DFT results

r²SCAN+D3(BJ) run on TaWSSe3 in Pm, monoclinic, +1.5% uniaxial strain along [100] finished: V/N = 21 Å³ per atom
GFN1-xTB (tight binding) run on boron nitride (BN) in Fmm2, orthorhombic, +2.4% uniaxial strain along [100] finished: lowest optical phonon frequency at Γ (imaginary shown as negative) = 643.3 cm⁻¹
DFT (PBEsol) run on ZnCd2Hg3S3Te3 in Cm, monoclinic, -1% biaxial strain in the (001) plane finished: strain-induced change in total energy = 1.507 meV per atom, avg. in-plane stress (+ = tension) = -0.870 GPa
DFT (r2SCAN) run on AlB2 in P6/mmm finished: K0 = 193 GPa; vs experiment: bulk modulus 170 GPa
DFT (PBEsol) run on Mg2CdZnSe4 in P3m1, trigonal (remark: without LO-TO splitting) finished: highest optical phonon frequency at Γ = 308 cm⁻¹
DFT (PBEsol) run on MnNi2Si in Fm-3m, cubic finished: electronic DOS in a window of about ±0.2 eV centered on the Fermi energy = 0.684 states/eV per atom, mean carrier speed at the Fermi energy = 3.907 10⁵ m/s, spin polarization around the Fermi energy = -30.66 %, highest spin moment of any atom = 3.215 μB, orientationally averaged unscreened plasma frequency = 5.809 eV, (ρλ)_avg over directions = 7.520 10⁻¹⁶ Ω m²
DFT (PBEsol) run on SnSi7 in P-43m, +0.5% uniaxial strain along [110] finished: strain-induced change in total energy = 0.224 meV per atom, uniaxial tensile stress (negative in compression) = 0.672 GPa
DFT (PBE) run on Mg2CdZnS4 in I-42m, tetragonal, +1.2% biaxial strain in the (001) plane finished: lowest optical phonon frequency at Γ (imaginary shown as negative) = 76.59 cm⁻¹, direction-averaged optical dielectric constant = 4.938, orientationally averaged refractive index in the long-wavelength limit = 2.222, birefringence (ne − no) = -0.048
DFT (PBE) run on Ir2CoNi5Si8 in Pm, +2% uniaxial strain along [010] finished: V/N = 13 Å³ per atom
DFT (LDA) run on CoPd6Si in P4/mmm, tetragonal finished: electronic DOS in a window of about ±0.4 eV centered on the Fermi energy = 1.077 states/eV per atom, highest spin moment of any atom = 1.951 μB
DFT (PBEsol) run on baddeleyite-type NbNO in P21/c, -1.5% biaxial strain in the (001) plane finished: lattice constant a = 4.878 Å, unit-cell edge length b = 4.941 Å, lattice constant c = 5.218 Å, mass density = 6.576 g/cm3, nearest-neighbor distance averaged over all atoms = 1.984 Å, shortest center-to-vertex distance in the Nb coordination polyhedron = 1.963 Å; vs experiment: NbNO (P21/c): a = 4.97, b = 5.033, c = 5.193 Å (298 K, X-ray diffraction, on the paper's own axes)
rev-vdW-DF2 run on Sc2Bi2Te3 in R-3m, rhombohedral finished: electronic DOS in a window of about ±0.2 eV centered on the Fermi energy = 1.087 states/eV per atom
DFT (PBE) run on CdZnAl4O8 in F-43m, cubic, +3% uniaxial strain along [110] finished: strain-induced change in total energy = 5.819 meV per atom, uniaxial tensile stress (negative in compression) = 6.137 GPa
PET-OMat-S (machine-learned potential) run on L10 PdFe (remark: without LO-TO splitting) finished: highest optical phonon frequency at Γ = 230 cm⁻¹
DFT (PBE) run on zirconium silicon sulfide (ZrSiS) in P4/nmm, tetragonal finished: E_f = -1.2 eV per atom
DFT (PBE) run on InLi7O4 in C2/m, monoclinic (remark: doubtful) finished: direction-averaged hole mass mh (harmonic mean) = 4.050 m0
DFT (r2SCAN) run on Sr2SbTaO6 in I4/m, tetragonal finished: direction-averaged hole mass mh (harmonic mean) = 0.372 m0
DFT (LDA) run on NbSiC2 in P63mc finished: electronic DOS in a window of about ±0.2 eV centered on the Fermi energy = 0.410 states/eV per atom, Voigt–Reuss–Hill shear modulus = 85.03 GPa, Hill-averaged Young's modulus = 224.5 GPa, elastic stiffness coefficient c11 = 373.7 GPa, elastic stiffness coefficient c12 = 117.8 GPa, elastic stiffness coefficient c13 = 118.8 GPa
PET-OMat-S (machine-learned potential) run on GaAlSb2 in P3m1, -1.5% biaxial strain in the (11-20) plane finished: strain-induced change in total energy = 4.140 meV per atom, avg. in-plane stress (+ = tension) = -1.483 GPa
DFT (PBEsol) run on MgGaAlO4 in Imma, orthorhombic, +3% biaxial strain in the (001) plane finished: longest Al bond length in the first coordination shell = 1.974 Å, ε⊥ (normal to the (001) plane) = -3.628 %
LDA (VWN) run on Pb2HfTiO6 in Imm2, orthorhombic finished: computed E_gap = 2.4 eV
SevenNet-l3i5 (machine-learned potential) run on FeCoNiSi6 in Imm2, orthorhombic finished: K0 = 180 GPa
GW (G0W0@PBE) run on Ga2SeS in R3m, rhombohedral finished: computed Eg^dir = 2.118 eV
DFT (PBEsol) run on Sr2TiSnO6 in P4/mmm, tetragonal, P4/mmm order with 33% unlike pairs finished: mass density = 5.752 g/cm3, nearest-neighbor distance averaged over all atoms = 2.123 Å